Crystal  Symmetry  Case  observed  Theory  Remark  ω_max(Γ) [cm-1]
VO2  -  sheet, on the lattice of NbO2  -  DFT (PBEsol)  without LO-TO splitting  707
BaYbMg4Bi4  C2/m  -  -  SevenNet-0 (machine-learned potential)  without LO-TO splitting  217
Ti₂BiLiO₆  P4/mmm  -  -  DFT (PBE)  without LO-TO splitting  759
Al4AsP3  P-43m  +1.5% biaxial strain in the (111) plane, other dimensions held  -  DFT (PBEsol)  without LO-TO splitting  411
In3P2Sb  I-4m2  -  In3P2Sb (alloy, F-43m): highest zone-centre phonon = 295 cm⁻¹ (film, room-temperature Raman scattering)  WC  without LO-TO splitting  302
L12 Pt3Zn  Pm-3m  -  -  CHGNet 0.3.0 (machine-learned potential)  without LO-TO splitting  142
Ga₃ScC₃  P6₃/mmc  -  -  PET-OMat-S (machine-learned potential)  without LO-TO splitting  658
BiScO₃ (bismuth scandate)  Pm-3m  pressure: 5 GPa  -  DFT (PBEsol)  without LO-TO splitting  703
LaYS3  P3m1  +3.6% uniaxial strain along [0001], other dimensions held  -  DFT (PBE)  without LO-TO splitting  272
MoNiP₂  P6₃/mmc  +1.2% uniaxial deformation along [0001]  -  DFT (PBE)  without LO-TO splitting  380
rutile-type vanadium(II) fluoride  -  ε_biax = +1% in the (001) plane  -  PBE+U  without LO-TO splitting  459
LiScO₂ (lithium scandate)  P4₁2₁2  -  -  rigid-ion Morse (force field)  without LO-TO splitting  805